DFT results

According to r2SCAN meta-GGA, Mn4NbTa in F-43m has a net moment of 0.0 μB/atom.
According to r2SCAN meta-GGA, Zn3Pd6Mn in P2_1/m has a net moment of 0.0 μB/atom.
At the r2SCAN meta-GGA level, NiMn3Nb2 in P6_3/mmc shows a net moment of 0.0 μB/atom.
According to r2SCAN+U, Sr3YbMn2O8 in Amm2 has a net moment of 0.4 μB/atom.
According to r2SCAN meta-GGA, La2RhPt3Si4 in P-4m2 has a net moment of 0.0 μB/atom.
At the r2SCAN meta-GGA level, Np2CaK3O9 in P-3m1 shows a net moment of 0.0 μB/atom.
According to r2SCAN meta-GGA, Ra4RbO5 in C2/m has a net moment of 0.1 μB/atom.
At the r2SCAN meta-GGA level, RuY3O6 in R-3 shows a net moment of 0.1 μB/atom.
At the r2SCAN meta-GGA level, ScFeGa2 in Pnma shows a net moment of 0.6 μB/atom.
At the r2SCAN+U level, Sr16Mn8O29 in P1 shows a net moment of 0.0 μB/atom.
According to r2SCAN+U, Tutton salt Rb2Cu(SO4)2·6H2O has a net moment of 0.0 μB/atom.
At the r2SCAN meta-GGA level, IrLi3F7 in Cm shows a net moment of 0.1 μB/atom.
According to r2SCAN+rVV10, C15H13NiS4 in P-1 has a net moment of 0.0 μB/atom.
At the r2SCAN+U level, Co2MgCaF8 in Cmmm shows a net moment of 0.0 μB/atom.
According to r2SCAN+U, Sr2YNi2GaO7 in Ima2 has a net moment of 0.0 μB/atom.
At the r2SCAN meta-GGA level, HgCsF6 in C2/m shows a net moment of 0.0 μB/atom.
At the r2SCAN meta-GGA level, Mn6Ta7 in R-3m shows a net moment of 0.0 μB/atom.
According to r2SCAN+U, Zn2MnAs2O8 in P-1 has a net moment of 0.0 μB/atom.
At the r2SCAN meta-GGA level, CoHf2Si2 in C2/m shows a net moment of 0.0 μB/atom.
Experimentally, Co2B (I4/mcm) has a net moment of 0.54 μB/atom (at a low temperature, by magnetometry, on a single crystal). According to r2SCAN meta-GGA, dicobalt boride in Fddd has a net moment of 0.9 μB/atom.
At the r2SCAN meta-GGA level, RuTl2RbF6 in Pmmn shows a net moment of 0.0 μB/atom.
At the r2SCAN+U+rVV10 level, CrF3·2H2O in P2_1/c shows a net moment of 0.0 μB/atom.
At the r2SCAN+rVV10 level, RhCs2Cl6 in Fm-3m shows a net moment of 0.1 μB/atom.
At the r2SCAN meta-GGA level, AlZn3Sc6 in P2_1/m shows a net moment of 0.0 μB/atom.